With PBE+D3, we obtain for InTe (indium monotelluride) (space group #194) a lowest ω_opt(Γ) (< 0 if imaginary) of 22.64 cm-1.
Calculations on SnSi2CGe2 (space group #44) (ε_[010] = +1.6%, uniaxial) with DFT (LDA) yield a lattice constant a of 3.767 Å, a cell length b of 11.31 Å, a length of lattice vector c of 5.285 Å, a mass density of 4.901 g/cm^3, a mean nearest-neighbour (NN) spacing of 2.106 Å and a smallest first-neighbour distance of carbon of 1.882 Å.
With DFT (PBEsol), we obtain for a 2D sheet of TiS2 (titanium disulfide) (using the ZrS2 cell parameters) a calculated lowest direct bandgap of 0.570 eV.
With LAK, we obtain for rock-salt ZrN (space group Fm-3m) a volume of 12 Å^3/atom. Experiment gives it a volume of 11.99 Å³/atom (diffraction).
With DFT (PBE), we obtain for FeMn2Mo3B (space group #227) a lattice constant a of 11.18 Å.
With DFT (PBE), we obtain for InGaAsSb (space group R3m) (+3% biaxial strain in the (10-10) plane, other dimensions held) a DOS at E_F of 0.111 states/eV per atom.
With PET-OMAD-S+D3(BJ) (machine-learned potential), we obtain for Ga2TeSe (space group P3m1) an elastic modulus C44 of 15.53 GPa and a Hill-averaged Poisson ratio of 0.246.
Calculations on MoW3Se8 (space group #6) with vdW-DF-cx yield a formation energy from the elements of -0.5 eV atom⁻¹.
Calculations on Al11PtTa4 (space group #21) with DFT (LDA) yield a volume of 15 Å^3/atom.
With DFT (r2SCAN), we obtain for SrHfO3 (strontium hafnate) (space group #127) (ε = +1.5% along [110], all other strain components zero) an elastic strain energy of 2.759 meV/atom and a uniaxial stress (tension positive) of 4.547 GPa.
Calculations on Sn6P3I2Cl (space group C2/m) (at 0.5 GPa) with DFT (PBE) yield a lattice constant a of 7.248 Å, a cell length b of 12.58 Å, a length of lattice vector c of 7.911 Å, a mass density of 5.293 g/cm^3, a mean nearest-neighbour (NN) spacing of 2.950 Å and an avg. NN distance at the P site (6 neighbors) of 2.837 Å.
With PBE+D3(BJ), we obtain for Cd2SSe (space group #156) ((0001) plane strained biaxially by -2.4%) a calculated band gap of 0.6 eV.
Calculations on NiCO3 (nickel carbonate) (space group #167) with DFT (r2SCAN) yield a volume of 9 Å^3/atom. Experiment gives NiCO3 (R-3c) a volume of 8.98 Å³/atom (diffraction).
With SevenNet-l3i5 (machine-learned potential), we obtain for SiC (silicon carbide) (space group #156) a formation energy from the elements of -0.3 eV atom⁻¹. Measurements on SiC (phase not stated) find a formation enthalpy of -65.3 kJ/mol (298 K).
With DFT (PBE), we obtain for AgBiS2 (silver bismuth sulfide) (space group #166) a calculated lowest direct bandgap of 1.224 eV.
With DFT (PBEsol), we obtain for ScLuY2O6 (space group I-42m) an electron effective mass m* of 0.39 m0.
With MACE-MPA-0 (machine-learned potential), we obtain for ZnMnTe2 (space group #115) ((001) plane strained biaxially by -0.75%) a volume of 31 Å^3/atom.
With HSE06@PBE, we obtain for PbAsO3 (space group Fm-3m) a calculated lowest direct bandgap of 2.064 eV.
Calculations on HfZr3O8 (space group P-4m2) (-2.4% biaxial strain in the (001) plane, other dimensions held) with DFT (PBE) (remark: doubtful) yield a hole conductivity effective mass (directional harmonic mean) of 1.192 m0.
Calculations on α-manganese(II) sulfide (space group #225) (pressurized to 6 GPa) with DFT (PBE) (remark: not the ground state) yield a calculated band gap of 0.0 eV.
Calculations on ZnMgGe2O6 (space group #26) with DFT (PBE) yield a formation energy from the elements of -1.7 eV atom⁻¹.
Calculations on TiMoHfO6 (space group #156) with mBJ yield a magnetic moment per atom of 0.2 Bohr magnetons per atom.
With DFT (PBE), we obtain for TbCoBi3 (space group Pbcm) a lattice constant a of 12.71 Å, a cell length b of 6.448 Å and a length of lattice vector c of 6.233 Å.
Calculations on Si2N2O (space group Cmc21) (-0.5% biaxial strain in the (001) plane) with rSCAN yield a calculated lowest direct bandgap of 5.526 eV.
Calculations on AlGaNP (space group #187) with DFT (PBE) yield a volume of 16 Å^3/atom.
Calculations on CdPbSeTe (space group #160) (ε_[0001] = +0.8%, uniaxial) with DFT (LDA) yield a lowest ω_opt(Γ) (< 0 if imaginary) of 58.18 cm-1.
With MACE-MPA-0 (machine-learned potential), we obtain for InAlO3 (space group R-3c) a modulus of rigidity (Hill average) of 49.84 GPa, a Young's modulus E in the Hill approximation of 136.6 GPa, an elastic modulus C11 of 288.2 GPa, an elastic modulus C12 of 233.2 GPa, an elastic modulus C13 of 80.22 GPa and an elastic modulus C33 of 262.4 GPa.
Calculations on a 2D sheet of BiSb3Se2Te4 (ε_biax = +1% in plane) with DFT (PBE) yield an ionization energy of 5.2 eV.
With PBEsol+D3(BJ), we obtain for HgCdSe2 (space group #115) a volume of 28 Å^3/atom.
Calculations on MoTiS2Se2 (space group #156) (ε_[11-20] = +0.5%, uniaxial) with PBE+D3(BJ) (remark: doubtful: the average over energy may be far from the value at the Fermi level itself, and can even change the other way) yield a density of states within about 0.4 eV of the Fermi energy of 0.289 states/eV per atom.
Calculations on NiCr3Cu4O8 (space group #12) with PBE+U yield a largest on-site spin moment of 2.980 μB.
Calculations on Mo3Ti (space group #223) with MACE-MPA-0 (machine-learned potential) yield a formation energy from the elements of 0.0 eV atom⁻¹.